crystal	space group	theory	remark	volume [Å³/atom]	lab value
α-MoO3	Pnma	vdW-DF2	-	13.8	volume = 12.68 Å³/atom (diffraction)
Ti3Ag	Imm2	PET-MAD-S 1.6 (machine-learned potential)	-	17.1	Ti3Ag (P4/mmm): volume = 17.31 Å³/atom (diffraction)
Sb4S3Se3	Pm	LDA	-	24.7	-
TiAl4	Immm	EAM (force field)	doubtful: it relaxed to a cell whose proportions differ from the given one's by over 8%	17.0	-
Mg3Cd3S3Te2Se	P31m	LDA	-	26.8	-
In3Se2S	Cm	PBE+D3(BJ)	-	28.3	-
LaTaO4	Cmc21	PBE	-	14.0	volume = 13.61 Å³/atom (diffraction)
2H-Ge	-	Tersoff (force field)	-	22.6	Ge (Fd-3m): volume = 22.63 Å³/atom (diffraction)
Ge3Si	P6_3mc	SevenNet-0 (machine-learned potential)	-	22.7	-
GeSb2Te4	R3m	rev-vdW-DF2	-	31.2	-
YCl3	C2/m	PET-OMAD-S+D3(BJ) (machine-learned potential)	-	28.2	volume = 31.05 Å³/atom (diffraction)
ZrAl	P4/mmm	PBEsol	-	18.8	-
CaSeO4	I4_1/a	PBEsol	-	12.3	-
Cd2SeS	P-4m2	LDA	-	25.9	-
GeSi2N4	Pm	PBE	-	11.3	-
PbSiC2	P3m1	PBE	-	14.4	-
HfTeH2	P4/mmm	PET-MAD-S 1.6 (machine-learned potential)	-	21.1	-
Co2PtNi4	C2/m	EAM (force field)	-	11.6	-
ScGe2SbS5	P3m1	rVV10	-	22.2	-
HfTiO4	P2_1	MACE-MPA-0 (machine-learned potential)	-	10.8	-
MgSiO3	C2/m	PBEsol	-	9.2	MgSiO3 (Pbca): volume = 10.39 Å³/atom (diffraction)
ZrGeSi4N8	F-43m	GFN1-xTB (tight binding)	-	9.8	-
FeCo	Pm-3m	EAM (force field)	-	11.4	volume = 11.66 Å³/atom (diffraction)
GeSb2Se4	R3m	optB88-vdW	-	27.5	-